{"compound": "Cl2 K1 Rb1", "space_group": "P4/mmm, no. 123", "system": "Cu_K, 1/8 substitution", "method": "B3LYP", "calculated width of the largest electronic gap close to EF [eV]": 4.865, "calculated energy separation between the highest filled and lowest empty states [eV]": 4.865}
{"compound": "Bi1 Ge2 Sb3 Te8", "space_group": "Cm, no. 8", "method": "rev-vdW-DF2", "unit-cell edge length a [Å]": 27.64, "b [Å]": 4.300, "c-axis length [Å]": 7.453, "density [g/cm³]": 6.551, "mean nearest-neighbor separation [Å]": 2.998, "conventional-cell β [°]": 95.19}
{"compound": "chalcopyrite-type CuPN2", "system": "(110) surface plane, 9.3 Å thick film", "method": "PET-OMAD-S (machine-learned potential)", "surface energy per unit area [J m-2]": 1.57}
{"compound": "1T-VTe2", "space_group": "P-3m1", "method": "vdW-DF-C09", "density of electronic states g(E) within roughly 0.2 eV on either side of the Fermi level [states/eV per atom]": 0.844, "mean Fermi velocity ⟨vF⟩ [10⁵ m/s]": 1.980, "electron spin polarization in an energy window around EF [%]": 66.47, "maximum spin magnetic moment on a single atom [Bohr magnetons]": 1.279}
{"compound": "Ge2 S1 Se1", "space_group": "P2_1/m, no. 11", "system": "two-dimensional (2D) nanosheet, 3 ML", "method": "rev-vdW-DF2", "remark": "doubtful", "electron effective mass m* [m0]": 2.09}
{"compound": "Ce1 O2", "space_group": "I4_1/amd, no. 141", "system": "(001) surface plane, 5.9 Å thick film", "method": "PBEsol", "ionization potential [eV]": 4.88, "measured": "Ce1 O2 (Fm-3m): ionisation energy = 7.55 eV (film, (111) face, photoelectron spectroscopy)"}
{"compound": "PbCl2-type BaCl2", "system": "(010) surface plane, 9.3 Å thick film", "method": "PBEsol", "ionization potential [eV]": 6.67}
{"compound": "PtCoO2", "space_group": "R-3m", "system": "(11-20) surface, 5.6 Å film", "method": "r2SCAN", "surface energy per unit area [J m-2]": 2.00}
{"compound": "Ge1 Sc4 Te7", "space_group": "P-3m1, no. 164", "system": "Va_Te× (site 3 of 4), relative to the pure elements, supercell of 36 atoms", "method": "LDA", "remark": "doubtful: it includes the strain energy of another functional's geometry", "energy of formation [eV]": 3.50}
{"compound": "tetragonal AgInSe2", "system": "(110) surface plane, 12.9 Å thick film", "method": "PBEsol", "surface energy per unit area [J m-2]": 0.33}
{"compound": "ThCr2Si2-type BaCo2As2", "system": "(101) surface plane, 7.6 Å thick film", "method": "LDA", "E_vac − EF [eV]": 3.64}
{"compound": "C1 Ta2", "space_group": "Pbcn, no. 60", "system": "(001) surface plane, 5.4 Å thick film", "method": "PBEsol", "surface energy per unit area [J m-2]": 3.82}